Simulation summary

C2 Ta1 Zr2 [C2/c] by WC (remark: doubtful: it includes the strain energy of another functional's geometry) → formation energy -0.78 eV/atom
Si5 Sn1 [P3m1] by DFT-r2SCAN → ρ 3.207 g/cm³, mean nearest-neighbour distance 2.388 Å, length of lattice vector a 3.978 Å, lattice parameter c 9.788 Å, average distance from the Sn site to its 4 nearest neighbors 2.532 Å
As1 Au1 Sr2 [R3m] by DFT-PBEsol → theoretical lowest direct bandgap 0.383 eV
Co2 Ge2 Ni1 [P3m1] by DFT-r2SCAN → formation energy -0.02 eV/atom
Al1 F6 Li1 Rb2 [Fm-3m] by HSE12 → theoretical energy band gap 10.61 eV
Pt3 S8 W1 [P-3m1] by rVV10 → single-crystal elastic constant C33 36.85 GPa, single-crystal elastic constant C44 21.01 GPa, Poisson's ratio (Hill) 0.242
N3 Y2 Zr1 [P-3m1], under 16 GPa by HSE12s → frequency of the lowest Γ-point optical mode (negative values denote imaginary frequencies) 156.7 1/cm
O1 S1 Zn2 [Pm] by MACE-MPA-0 (machine-learned potential) → vt (polycrystal) 2.648 km/s, Debye characteristic temperature from elastic data 351.8 K
B2 V1 [R-3m], +0.8% strain applied along the [0001] axis by DFT-PBEsol → frequency of the lowest Γ-point optical mode (negative values denote imaginary frequencies) 283.6 1/cm
Se5 Te3 W4 [P3m1] by BEEF-vdW → cell volume per atom 24.0 Å³/atom
Hf2 Mo3 Ta1 [Cmm2] by DFT-HSE06 → theoretical energy band gap 0.00 eV
Al3 Bi3 Cs2 H3 K1 [R3] by r2SCANh → cell volume per atom 29.0 Å³/atom
Cu1 Li1 O4 Sr2 [P4/mmm], using the LiSr2AgO4 cell parameters by DFT-r2SCAN → theoretical energy band gap 0.45 eV
La6 Mn1 N2 Zn1 [I4/mmm], (110)-plane biaxial strain: +2.4%, cell clamped out of plane by MACE-MPA-0 (machine-learned potential) → total energy per atom referenced to zero strain 10.18 meV/atom, mean in-plane stress (negative in compression) 2.615 GPa
Mo3 Nb4 Ru1 [P4/mmm] by PET-MAD-S 1.6 (machine-learned potential) (remark: without LO-TO splitting) → highest phonon wavenumber at q = 0 (without LO–TO splitting) 259 1/cm
MgZrCu [P4/nmm] by DFT (LDA) → formation energy -0.10 eV/atom
B2 La2 Ni1 Pt1 Rh4 [I4/mmm] by WC → theoretical energy band gap 0.00 eV
O6 Pb2 Sc1 Ta1 [Amm2] by PET-MAD-S 1.6+D3(BJ) (machine-learned potential) (remark: without LO-TO splitting) → highest phonon wavenumber at q = 0 (without LO–TO splitting) 747 1/cm; vs experiment: O6 Pb2 Sc1 Ta1 (Fm-3m): highest zone-centre phonon = 823 cm⁻¹ (single crystal, Raman scattering)
S4 Sc3 Y1 [Pm-3m] by mBEEF → mean density of states in a window of roughly ±0.4 eV centred on EF 0.539 states/eV per atom, ΔH_mix relative to ScS (Fm-3m) and YS (Fm-3m) 25.96 meV/atom
SrCaBr2 [R-3m] by DFT-r2SCAN → frequency of the lowest Γ-point optical mode (negative values denote imaginary frequencies) 40.03 1/cm
Mg4Al [Immm] by DFT-r2SCAN (remark: without LO-TO splitting) → highest phonon wavenumber at q = 0 (without LO–TO splitting) 258 1/cm
F6 Ge1 Mg1 [Fm-3m] by DFT-PBEsol → Poisson's ratio (Hill) 0.275, polycrystalline P-wave velocity 6.583 km/s, vt (polycrystal) 3.665 km/s, Debye characteristic temperature from elastic data 509.3 K
Al1 In3 N2 P2 [Pmm2] by DFT-HSE06 → theoretical lowest direct bandgap 0.408 eV
S1 Se2 Te1 Zr2 [Cm], -1% strain applied along the [010] axis by rVV10 → mean density of states in a window of roughly ±0.2 eV centred on EF 0.123 states/eV per atom, total energy per atom referenced to zero strain 0.769 meV/atom, uniaxial stress (+ tensile, − compressive) -0.822 GPa